Calculated properties

LuPdAs [P63mc] | a learned potential, Reuss's bound at 300 K, on a structure that the potential relaxed and DFT didn't | KR (300 K, MLIP) 111.2 GPa
BeP₂O₄F₄ [C2/c] | r²SCAN | volume per atom 13 Å³/atom
Y₂NH₂ [P-3m1] | optB86b-vdW | E_form -1.2 eV per atom
SrPb₂N₂ [P-3m1] | r²SCAN | E_form -0.3 eV per atom
NaTh₂As₃ [Immm] | r2SCAN+rVV10 | electron DOS mass 0.39 m₀ | smallest principal value of the conduction-band effective mass tensor 0.21 m₀ | largest principal value of the conduction-band effective mass tensor 1.03 m₀ | vertical energy gap from the conduction band edge to the next band up 1.56 eV | m*_DOS,h 1.05 m₀ | minimum eigenvalue of the hole effective-mass tensor 0.41 m₀
TlYO₂ [P6₃/mmc] | HSE | net magnetic moment μ 0.0 μ_B/atom
K₃AuSO₄ [P-43m] | r2SCAN+rVV10 | volume per atom 22 Å³/atom
LuPd₂CdSb₂ [P-4m2] | r²SCAN | calculated band-gap energy 0.0 eV
TlTaBr₅Cl₃ [P-1] | r2SCAN+rVV10 | frequency of the softest optical mode at the Brillouin-zone center 15 cm-1 | maximum zone-center phonon frequency with LO-TO splitting 366 cm-1
KGa₂AlF₆ [Fm-3m] | r²SCAN | net magnetic moment μ 0.0 μ_B/atom
tetragonal LaNbO₄ | PBE0 | calculated band-gap energy 6.6 eV [experiment: LaNbO4 (monoclinic fergusonite, C2/c): band gap = 4.35 eV (powder, UV-vis diffuse reflectance)]
AuI₂Cl [P-42₁m] | DFT-LDA | ρ_calc 6.60 g/cm3
PbCeV₂O₈ [I-4m2] | HSE | calculated lowest direct bandgap 1.75 eV
ThAu₂P₂ [I4₁/amd] | HSE | calculated band-gap energy 0.0 eV
Mn3(BO3)2 [Pnnm] | r2SCAN+U (remark: the magnetic order is undecided) | net magnetic moment μ 0.0 μ_B/atom
Ba₂P₇Br [P2₁/m] | r2SCAN+rVV10 | ρ_calc 3.70 g/cm3 | energy above the lowest-energy combination of other phases -28 meV/atom | cohesive energy Ec 4.02 eV per atom
InTa₂S₄ [R-3m] | r2SCAN+rVV10 | E_form -1.1 eV per atom
LuCuTe2 [P3m1] | r2SCAN+rVV10 | E_form -1.0 eV per atom
SnSbTe [P-3m1] | r²SCAN | −Re(ε)/Im(ε) at a wavelength of 300 nm 1.20 | power reflection coefficient at 300 nm 67 % | daylight transmittance at a film thickness of 10 nm 15 % | difference in reflectivity between polarization directions at a wavelength of 300 nm 5 points
CsHgCl₃ [Pmm2] | HSE | calculated band-gap energy 3.1 eV
CaPb₂P₂ [P6₃/mmc] | HSE | calculated lowest direct bandgap 0.81 eV
Y₃GaS₆ [Cmc2₁] | r²SCAN | ρ_calc 3.83 g/cm3 | energy above the lowest-energy combination of other phases -8 meV/atom | cohesive energy Ec 5.31 eV per atom
CsTi2(PO3F)2(PO4)F2 [P2/c] | HSE | calculated band-gap energy 4.7 eV
β-PtAl | r²SCAN | ρ_calc 12.79 g/cm3 | cohesive energy Ec 5.62 eV per atom | DOS(EF) 0.313 per eV per atom [experiment: PtAl (P213): density = 12.8 g/cm³ (X-ray)]